Simulation summary

According to r2SCAN meta-GGA, L21 Ni₂NbAl has a magnetic moment of 0.00 μB per atom.
At the r2SCAN meta-GGA level, LaMnO3 [Pnma] shows a max. atomic moment of 3.40 Bohr magnetons, a μ_0M_s of 0.78 T, a magnitude of the spin polarisation P at the Fermi energy of 100 % and an energy advantage of parallel spin alignment over the best alternative arrangement of 25 meV per magnetic atom. Measurements on it find an ordered moment of 3.87 μB (orthorhombic perovskite, powder, for Mn, earlier experiment).
According to optB86b-vdW, SmHoIn₂O₆ [Amm2, #38] has a D_calc of 8.37 g/cm3 and an E_compound − E_competing phases of 36 meV/atom.
According to DFT (PBE), ilmenite-type ZnMnO₃ has a formation energy from the elements of -1.58 eV/atom.
At the r²SCAN+rVV10 level, SiAsH [I-4] shows a formation energy from the elements of 0.01 eV/atom.
According to r2SCAN meta-GGA, UIrPtSi₂ [P4/nmm, #129] has a formation energy from the elements of -0.93 eV/atom.
At the HSE06 hybrid DFT level, NaCl-type BaSe shows a calculated E_gap of 2.81 eV. Measurements on it find a band gap of 3.58 eV.
At the r²SCAN+D4 level, (NO)(SO₃Cl) [P2₁/c, #14] shows an average volume per atom of 15.7 Å3/atom.
At the r²SCAN+rVV10 level, SrCeF₆ [Amm2, #38] shows a shear modulus G of 32 GPa and a Young modulus of 84 GPa.
At the r2SCAN meta-GGA level, KBa₂GdS₄ [I-42m, #121] shows a max. atomic moment of 6.98 Bohr magnetons, a μ_0M_s of 0.36 T and an energy advantage of parallel spin alignment over the best alternative arrangement of 1 meV per magnetic atom.
At the r2SCAN meta-GGA level, LuNi2In [Fm-3m] shows a calculated E_gap of 0.00 eV.
At the r2SCAN meta-GGA level, La₃Ag₃Sb₄ [I-43d, #220] shows a magnetic moment of 0.00 μB per atom.
At the r²SCAN+rVV10 level, SnHPO₃ [Cc, #9] shows an exfoliation energy of 21.4 meV Å⁻², a depth of the highest occupied state below the vacuum level in an isolated layer of 6.39 eV, an isolated-layer net areal moment density m/A of 0 μB per nm², a calculated smallest direct bandgap minus fundamental bandgap of an isolated layer of 0.08 eV and a calculated band gap shift of the free-standing single layer relative to the bulk of 0.72 eV.
According to r2SCAN meta-GGA, PbCrO₃ [Pm-3m, #221] has a formation energy from the elements of -1.74 eV/atom.
According to r2SCAN meta-GGA, Ca2Pd6Cu11 [R-3m] has a D_calc of 8.51 g/cm3, an E_compound − E_competing phases of 8 meV/atom, an E_coh per atom of 4.03 eV/atom and a density of states at the Fermi level of 0.30 per eV per atom.
At the HSE06 hybrid DFT level, LiCoO₂ [Pmma, #51] shows a calculated minimum direct energy gap of 2.62 eV.
At the r²SCAN+rVV10 level, Cs₂Na₃ScTe₄ [C222, #21] shows a magnetic moment of 0.00 μB per atom.
At the r²SCAN+U level, Sr2CrOsO6 [R-3] shows a formation energy from the elements of -2.48 eV/atom.
According to DD-r²SCANH, Li₂Ti₂O₅ [P2/m, #10] has a DD-r2SCANH minimum direct gap minus fundamental gap of 0.16 eV.
At the DFT (PBE) level, MgSc₂Se₄ spinel shows an average volume per atom of 25.3 Å3/atom.
At the r2SCAN meta-GGA level, Na₃LuF₆ [R-3, #148] shows a formation energy from the elements of -3.50 eV/atom.
According to r2SCAN meta-GGA, tetragonal ZrOS [P4/nmm, #129] has a calculated minimum direct energy gap of 1.20 eV.
According to r²SCAN+U, CaTaMoO₆ [P2₁, #4] has a D_calc of 5.93 g/cm3 and an E_compound − E_competing phases of 97 meV/atom.
At the LAK level, KMgP [P63/mmc] shows a magnetic moment of 0.00 μB per atom.
At the r²SCANh level, Pb₂IClF₂ [P4mm, #99] shows a calculated minimum direct energy gap of 3.61 eV, a D_calc of 7.19 g/cm3 and an E_compound − E_competing phases of 14 meV/atom.
According to DFT (PBE), LiCaP [Pnma, #62] has a formation energy from the elements of -1.06 eV/atom.
At the DFT (PBE) level, GdAgTl [P6₃/mmc, #194] shows an average volume per atom of 24.8 Å3/atom.
At the r²SCAN+rVV10 level, Cu₂ZnO₃ [F222, #22] shows a calculated E_gap of 0.73 eV.
At the r2SCAN meta-GGA level, Mg₅Mn₂Sn₂Te₃ [I4/mmm, #139] shows a max. atomic moment of 3.85 Bohr magnetons, a μ_0M_s of 0.00 T, a magnitude of the spin polarisation P at the Fermi energy of 0.0 % and an energy advantage of parallel spin alignment over the best alternative arrangement of -45 meV per magnetic atom.
At the r²SCAN+U+rVV10 level, MnSeO4 [Cmcm] shows a max. atomic moment of 4.21 Bohr magnetons, a μ_0M_s of 0.00 T and an energy advantage of parallel spin alignment over the best alternative arrangement of -12 meV per magnetic atom. When it is measured, the ordered moment is 4.76 μB (α, NiSO4 type, for Mn, 5 K, neutron diffraction).
At the a study of an altermagnet's splitting in HSE06 (with r²SCAN's k-mesh correction) level, Ba₂La₂Cu₂ZnSiO₁₀ [Fmm2, #42] (remark: from a coarse k-mesh) shows a mean AM spin splitting at the HSE06 level of 0.108 eV.
According to r2SCAN meta-GGA, β-Sn has a magnetic moment of 0.00 μB per atom.